Calculations on Ca2Sb2O7 (Imma) with r2SCAN, of the electrons alone, at long wavelengths yield a double refraction of 0.018 and an index of refraction of 1.910.
Calculations on NiV2O6 (P-1) with HSE06 hybrid DFT yield a cutoff MFP giving half of the total lattice thermal conductivity at 300 K by the BTE with the HSE06 hybrid functional of 24.4 nm, a fractional four-phonon scattering rate Γ$_4$/Γ$_{tot}$ of heat-carrying phonons at 300 K from the HSE06 Boltzmann transport equation (BTE) of 7.9 % and a κ$_L$ enhancement of the isotopically pure crystal over natural abundance at 300 K in HSE06 of 0.3 %.
With r2SCAN+rVV10, we obtain for TaW2 (Fmmm) a ρ$_{calc}$ of 18.58 g/cm^3, an energy relative to competing phases of 50 meV/atom, an atomisation energy per atom of 8.45 eV/atom and a total density of states (TDOS) at E$_F$ of 0.41 per eV per atom.
With r2SCAN meta-GGA, we obtain for La$_4$Te$_3$ (I-43d) a ρ$_{calc}$ of 6.95 g/cm^3, an energy relative to competing phases of 45 meV/atom, an atomisation energy per atom of 4.75 eV/atom and a total density of states (TDOS) at E$_F$ of 0.34 per eV per atom.
With HSE06+D3, we obtain for β-lead monoxide a formation energy per atom of -1.04 eV/atom. Experimentally, it has a formation enthalpy of -217.3 kJ/mol (massicot (yellow), 298.15 K).
With r2SCAN+rVV10, we obtain for CdAlSbSe (R3m) a LTC in the direction of easiest heat flow at 300 K from the phonon Boltzmann equation at the r2SCAN level of 9.37 W/mK.
Calculations on Ni$_7$SbAs$_2$ (I4/mmm) (element: Sb) with PBEsol, harmonic yield a PBEsol rms displacement of Sb along one axis at 298 K of 0.0719 Å.
With r2SCAN with independent particles and HSE06's gap, where absorption reaches 1 per μm, we obtain for SrYScTe$_4$ (P2/m) (remark: 0.91 eV above the gap) a photon energy at α = 1 × 10⁴ cm⁻¹ of 1.99 eV.
Calculations on Ac$_3$BiO$_7$ (Cmcm) with r2SCAN meta-GGA yield a LTC in the direction of easiest heat flow at 300 K from the phonon Boltzmann equation at the r2SCAN level of 3.71 W/mK.
Calculations on the ScNb$_2$B$_6$ (0001) surface (P6/mmm) with r2SCAN meta-GGA yield a surface energy γ of 3.23 J m-2.
Calculations on Li$_2$YTa$_2$O$_7$ (I4/mmm) with r2SCAN meta-GGA yield an atomic volume of 11.8 Å³ per atom.
With r2SCAN+rVV10, we obtain for CuTi$_4$Se$_8$ (C2/m) a formation energy per atom of -1.20 eV/atom.
Calculations on Mg$_2$GaAsN$_4$ (Pmn2$_1$) (temperature: 300, grain: 20, mass of: As, mass: 31.0) with Boltzmann equation in r2SCAN, with As's mass set to 31 yield an off-diagonal share of the phonon thermal conductivity at 300 K from r2SCAN Boltzmann transport with one atomic species assigned a different mass of 0.41 %, a four-phonon contribution to the total scattering rate of heat-carrying phonons at 300 K with one element's mass modified (BTE, r2SCAN) of 2.0 %, a mean free path Λ$_{50}$ at which the normalized cumulative κ$_{lat}$ reaches 0.5 (r²SCAN BTE, one element's mass modified, T = 300 K) of 234.6 nm, an a-axis lattice thermal conductivity κ$_{lat}$ at 300 K with mass substitution on one element (r2SCAN, phonon BTE) of 56.22 W/mK, a r2SCAN lattice thermal conductivity κ$_{lat}$ in the b direction at 300 K from the Boltzmann transport equation with one element's mass altered of 39.18 W/mK and a c-axis lattice thermal conductivity at 300 K from the Boltzmann transport equation in r2SCAN with the atomic mass of one element altered of 56.78 W/mK.
Calculations on the Ta$_2$Be$_3$Zn (01-12) surface (R-3m) with r2SCAN+rVV10 yield a surface energy γ of 2.98 J m-2.
Calculations on strontium zincate (Pnma) with HSE06 hybrid DFT yield a calculated smallest valence-to-conduction band separation at the same k-point of 3.85 eV, a calculated band gap with SOC of 3.85 eV, a ρ$_{calc}$ of 5.57 g/cm^3 and an energy relative to competing phases of 0 meV/atom. In the lab, SrZnO2 (Pnma) shows a band gap of 3.95 eV (nanostructure, optical absorption edge).
With G₀W₀@r2SCAN, we obtain for C49 HfSi2 (Cmcm) a G0W0 band narrowing at the Fermi level (r2SCAN starting point) of 1 %, a r2SCAN+G0W0 occupied QP bandwidth of 13.18 eV and a quasiparticle residue Z$_F$ at the Fermi surface in G₀W₀ starting from r2SCAN of 0.742.
With r2SCAN meta-GGA, we obtain for the ScZr$_4$N$_4$ (310) surface (I4/m) a surface energy γ of 1.59 J m-2.
Calculations on ZrSnTe$_4$ (Cmc2$_1$) with derived from AMSET without the carriers' screening of phonons (r2SCAN's bands fitted to HSE06's, with spin-orbit coupling), and from the phonons' Boltzmann equation (r2SCAN+rVV10) yield an n-type zT_max at 900 K with κ$_{lat}$ extrapolated from 300 K of 0.935.
Calculations on Sc6NbO12 (R-3) with r2SCAN meta-GGA yield a ρ$_{calc}$ of 4.24 g/cm^3, an energy relative to competing phases of 72 meV/atom, an atomisation energy per atom of 6.93 eV/atom and a total density of states (TDOS) at E$_F$ of 0.43 per eV per atom.
Calculations on Y7Cu2Te2 (Imm2) with r2SCAN+rVV10 yield a bulk modulus B of 62 GPa.
Calculations on Pd$_2$AsSe (P-6m2) with r2SCAN+rVV10 yield a formation energy per atom of -0.32 eV/atom.
With r2SCAN meta-GGA, we obtain for VFeCoGa (F-43m) a net magnetization of 0.00 μ_B/atom.
Calculations on NaNdW2O8 (I-4) with at 0 K, r2SCAN yield a maximum clamped Pockels coefficient r^S of 2.19 pm/V, a maximum clamped EO figure of merit n³r/ε$_r$ (ε$_r$ in the field direction) of 1.50 pm/V and a clamped (n³r)_max of 15.4 pm/V.
Calculations on Ca$_3$Cu$_3$Ga$_8$ (Immm) with r2SCAN meta-GGA yield a formation energy per atom of -0.42 eV/atom.